Calculated properties

Experiment gives CaZrO3 (perovskite type, Pnma) a density of 4.621 g/cm³ (X-ray cell volume). According to r2SCAN, CaZrO<sub>3</sub> (calcium zirconium trioxide) (Cm) has an a-axis length of 14.09 Å, a unit-cell edge length b of 3.354 Å, a cell parameter along the c axis of 8.455 Å, a ρ of 4.551 g/cc, an average nearest-neighbor distance of 2.093 Å and a lattice angle β of the conventional cell of 100.7 degrees. According to PBE, InGa3Al2N6 (Cm) has an a-axis length of 11.97 Å, a unit-cell edge length b of 3.239 Å, a cell parameter along the c axis of 7.714 Å, a ρ of 5.313 g/cc, an average nearest-neighbor distance of 1.941 Å and a lattice angle β of the conventional cell of 105.1 degrees. Experiment gives AlTaO4 (alumotantite, Pbcn) a density of 7.47 g/cm³. At the r2SCAN level, AlTaO<sub>4</sub> (aluminum orthotantalate) (Cmc2<sub>1</sub>) shows an a-axis length of 3.601 Å, a unit-cell edge length b of 16.00 Å, a cell parameter along the c axis of 4.941 Å, a ρ of 6.345 g/cc and an average nearest-neighbor distance of 1.833 Å. At the rVV10 level, Cl2 Cr1 O2 Ti1 (Pmm2) shows an a-axis length of 3.285 Å, a unit-cell edge length b of 3.877 Å, a cell parameter along the c axis of 7.809 Å, a ρ of 3.384 g/cc and an average nearest-neighbor distance of 2.128 Å. According to PBEsol, Hf3 N4 Ti1 (Pm-3m) (+1.2% strain applied along the [111] axis) has an a-axis length of 4.443 Å, a ρ of 12.11 g/cc, an average nearest-neighbor distance of 2.221 Å, a minimum first-shell coordination distance d<sub>min</sub> of Hf of 2.221 Å, a maximum distance from Hf to its first-shell neighbors of 2.221 Å and a mean strain normal to the load axis of -0.367 %. According to PBEsol, Al2 C3 Zr5 (R-3m) (-1.5% biaxial strain parallel to (0001)) has an a-axis length of 3.253 Å, a cell parameter along the c axis of 51.92 Å, a ρ of 5.718 g/cc, an average nearest-neighbor distance of 2.411 Å, a minimum first-shell coordination distance d<sub>min</sub> of Zr of 2.225 Å and a maximum distance from Zr to its first-shell neighbors of 2.349 Å. According to PBEsol, Fe6GaSn (P-6m2) (no spin) has an a-axis length of 5.162 Å, a cell parameter along the c axis of 4.063 Å and a ρ of 9.272 g/cc. Measurements on Sb2Te3 (rhombohedral, R-3m) find a density of 6.5 g/cm³. According to PBE+D3(BJ), β-diantimony tritelluride has an a-axis length of 15.15 Å, a unit-cell edge length b of 4.242 Å, a cell parameter along the c axis of 9.629 Å, a ρ of 6.745 g/cc, an average nearest-neighbor distance of 2.895 Å and a lattice angle β of the conventional cell of 94.64 degrees. In experiments on TiSi2 (Cmcm), a = 3.55, b = 13.49, c = 3.55 Å (film, X-ray diffraction, on the paper's own axes). In experiments on unstrained TiSi2 (C49, Cmcm), the density is 3.9 g/cm³. According to PBE, C49-titanium disilicide (-2% strain applied along the [010] axis) has an a-axis length of 3.561 Å, a unit-cell edge length b of 13.29 Å, a cell parameter along the c axis of 3.587 Å, a ρ of 4.072 g/cc, an average nearest-neighbor distance of 2.506 Å and a minimum first-shell coordination distance d<sub>min</sub> of Ti of 2.588 Å. According to PBE+U, Ca1 Cs1 F7 V1 (Cmcm) has an a-axis length of 6.800 Å, a unit-cell edge length b of 11.28 Å and a cell parameter along the c axis of 8.473 Å. Experiment gives PtSi (Pnma) a = 5.577, b = 3.587, c = 5.916 Å (diffraction, on the paper's own axes). Experiment gives unstrained PtSi (MnP type, Pnma) a density of 12.4 g/cm³. At the PBE level, MnP-type platinum monosilicide (+0.8% strain applied along the [001] axis) shows an a-axis length of 5.647 Å, a unit-cell edge length b of 3.614 Å, a cell parameter along the c axis of 6.041 Å, a ρ of 12.03 g/cc, an average nearest-neighbor distance of 2.439 Å and a minimum first-shell coordination distance d<sub>min</sub> of Si of 2.439 Å. At the PBEsol level, MgCdZnO3 (Cm) (+2% uniaxial strain along [001]) shows an a-axis length of 11.06 Å, a unit-cell edge length b of 3.295 Å, a cell parameter along the c axis of 4.816 Å, a ρ of 5.252 g/cc, an average nearest-neighbor distance of 2.007 Å and a minimum first-shell coordination distance d<sub>min</sub> of O of 1.964 Å. At the LDA level, N5 Sc3 Y2 (R-3m) (-0.5% biaxial strain parallel to (0001)) shows an a-axis length of 3.233 Å, a cell parameter along the c axis of 39.89 Å, a ρ of 5.279 g/cc, an average nearest-neighbor distance of 2.273 Å, a minimum first-shell coordination distance d<sub>min</sub> of Y of 2.351 Å and a maximum distance from Y to its first-shell neighbors of 2.351 Å. According to PBE, Mo1 Si4 Ti1 (F222) (+1.5% strain applied along the [001] axis) has an a-axis length of 4.676 Å, a unit-cell edge length b of 8.238 Å, a cell parameter along the c axis of 8.689 Å, a ρ of 5.084 g/cc, an average nearest-neighbor distance of 2.542 Å and a minimum first-shell coordination distance d<sub>min</sub> of Ti of 2.576 Å. According to PBEsol, Al2 Co1 Ni1 (P4/mmm) (+2% biaxial strain parallel to (001)) has an a-axis length of 2.884 Å, a cell parameter along the c axis of 5.592 Å, a ρ of 6.128 g/cc, an average nearest-neighbor distance of 2.466 Å, a minimum first-shell coordination distance d<sub>min</sub> of Ni of 2.485 Å and a maximum distance from Ni to its first-shell neighbors of 2.485 Å. Experimentally, unstrained Os (P63/mmc) has a density of 22.6 g/cm³ (293 K, given as specific gravity). Experimentally, unstrained Os (hcp, P63/mmc) has a = 2.74, c = 4.32 Å (298 K). At the PBEsol level, hexagonal close-packed osmium (+2.25% biaxial strain parallel to (0001)) shows an a-axis length of 2.791 Å, a cell parameter along the c axis of 4.256 Å, a ρ of 22.00 g/cc, an average nearest-neighbor distance of 2.669 Å, a minimum first-shell coordination distance d<sub>min</sub> of Os of 2.669 Å and a maximum distance from Os to its first-shell neighbors of 2.791 Å.